First-principles data

1. double perovskite LiLa2RuO6, +2.4% biaxial strain in the (001) plane, other dimensions held: SevenNet-l3i5 (machine-learned potential) total energy per atom referenced to zero strain 9.467 meV/atom, average in-plane stress (tensile positive) 4.724 GPa
2. orthorhombic SnBrI (space group Pnma), on the lattice of SnClI: optB88-vdW (remark: doubtful) average electron effective mass 0.31 mₑ
3. cubic TaNiGa (space group F-43m): rSCAN average electron effective mass 0.34 mₑ
4. orthorhombic NiAgCu12Ge2 (space group Imm2), -1.2% biaxial strain in the (001) plane: DFT (r2SCAN) lattice parameter a 5.112 Å, cell parameter along the b axis 8.339 Å, c 9.044 Å, crystallographic density Dx 9.255 g/cm^3, average nearest-neighbor distance ⟨dNN⟩ 2.507 Å, minimum first-shell distance around Cu 2.477 Å
5. C8H7BrO2 (space group P-1), at 6 GPa: r2SCAN+D3(BJ) minimum optical phonon frequency ω_min at the Γ point (imaginary modes negative) 70.51 1/cm
6. cubic CrCu2Pd (space group Fm-3m): DFT (r2SCAN) (remark: not the ground state) bulk modulus B 143 GPa
7. HfCuSn (space group P-62m): DFT (LDA) (remark: doubtful: it includes the strain energy of another functional's geometry) structural energy difference relative to the P63mc form 66.24 meV/atom
8. trigonal Ba3SrGe2O6 (space group P-3m1), +1% biaxial strain in the (10-10) plane: hybrid DFT (HSE06) computed minimum vertical band gap 3.076 eV, mh* (harmonic average over directions) 0.931 mₑ, total energy per atom referenced to zero strain 0.820 meV/atom, average in-plane stress (tensile positive) 0.792 GPa
9. hexagonal InAlS3 (space group P63/mmc), +2% biaxial strain in the (10-10) plane: DFT-PBEsol (remark: doubtful) ε∞ (isotropic average) 7.743, mean long-wavelength refractive index 2.783
10. hexagonal SrTl2P2 (space group P63/mmc): DFT (LDA) (remark: doubtful: it includes the strain energy of another functional's geometry) formation energy from the elements -0.4 eV per atom
11. tetragonal Sc5Cu4Al (space group P4/mmm), +1.5% uniaxial strain along [100]: DFT (r2SCAN) cell volume per atom 18 Å3/atom
12. SbI3 (space group P-31m): BEEF-vdW cell volume per atom 48 Å3/atom; vs experiment: SbI3 (R-3): volume 42.20 Å³/atom (diffraction)
13. monoclinic NiRh7Pd2 (space group C2), +1.6% biaxial strain in the (001) plane: DFT (r2SCAN) density of states N(E) averaged over approximately EF ± 0.2 eV 1.384 states/eV per atom, spin polarisation in the vicinity of the Fermi level -2.37 %, maximum site-projected spin moment 0.999 μ_B
14. monoclinic germanium (Ge) (space group C2/m): GFN1-xTB (tight binding) minimum optical phonon frequency ω_min at the Γ point (imaginary modes negative) 48.27 1/cm
15. monoclinic TiWNi2Si2 (space group P21/m), at 10 GPa: DFT-PBEsol cell volume per atom 12 Å3/atom
16. Pd2AlSn (space group P21/c): TASK density of states N(E) averaged over approximately EF ± 0.4 eV 0.244 states/eV per atom
17. SnNbSe4 (space group C2/m): rev-vdW-DF2 R at 589 nm 34.02 %, refractive index at a wavelength of 589 nm 2.520, Im(ñ) at 589 nm 1.699, refractive index at a wavelength of 193 nm 1.165, Im(ñ) at 193 nm 2.374
18. trigonal Eu2H3Cl (space group P-3m1), +1.6% biaxial strain in the (0001) plane: GAM maximum site-projected spin moment 6.764 μ_B, total energy per atom referenced to zero strain 2.003 meV/atom, average in-plane stress (tensile positive) 1.373 GPa
19. orthorhombic SnSi2O6 (space group C222), C222 order with 33% unlike pairs: SCAN (remark: doubtful: it includes the strain energy of another functional's geometry) total energy minus that of the C222 configuration in which 67% of pairs are unlike 20.11 meV/atom
20. monoclinic C30H18 (space group C2/c), at 8 GPa: r2SCAN+D3(BJ) average electron effective mass 0.71 mₑ
21. cubic C12O12Ru4S4 (space group I-43m), at 1.5 GPa: rVV10 computed minimum vertical band gap 2.441 eV
22. hexagonal Bi2Si3O9 (space group P63/m): hybrid DFT (HSE06) computed bandgap energy 5.0 eV
23. orthorhombic YAuOSe (space group Cmme): r2SCANh computed bandgap energy 1.3 eV
24. tetragonal germanium tetrachloride (GeCl4) (space group I-42m), at 6 GPa: rVV10 (remark: doubtful) average electron effective mass 0.90 mₑ
25. orthorhombic dicalcium cuprate (Ca2CuO3) (space group Immm): DFT-PBEsol formation energy from the elements -2.3 eV per atom
26. trigonal Ga4Al4Sb5As3 (space group P3m1), -2.25% biaxial strain in the (11-20) plane: DFT (r2SCAN) lattice parameter a 4.160 Å, c 27.18 Å, crystallographic density Dx 4.885 g/cm^3, average nearest-neighbor distance ⟨dNN⟩ 2.528 Å, minimum first-shell distance around As 2.438 Å, longest As bond length in the first coordination shell 2.542 Å
27. orthorhombic Pt7Ni5 (space group Pmm2), -1% biaxial strain in the (010) plane: DFT-PBEsol density of states N(E) averaged over approximately EF ± 0.4 eV 1.442 states/eV per atom, spin polarisation in the vicinity of the Fermi level -38.06 %, maximum site-projected spin moment 0.796 μ_B, total energy per atom referenced to zero strain 3.081 meV/atom, average in-plane stress (tensile positive) -3.496 GPa
28. rhombohedral Ba6Ni5O15 (space group R32): TASK magnetic moment 0.1 Bohr magnetons per atom
29. tetragonal Sr2Pt3LiBi4 (space group P-4m2): DFT-PBEsol formation energy from the elements -0.6 eV per atom
30. tetragonal Ga8Pb (space group I4/mmm): SevenNet-l3i5 (machine-learned potential) (remark: without LO-TO splitting) highest optical phonon frequency at Γ 111 1/cm
31. Pt2Pd3Si4 (space group P3m1), at 2.5 GPa: HISS computed bandgap energy 0.0 eV
32. rhombohedral V3Cr3Ge2 (space group R32), -1.6% biaxial strain in the (0001) plane: optB88-vdW density of states N(E) averaged over approximately EF ± 0.2 eV 0.495 states/eV per atom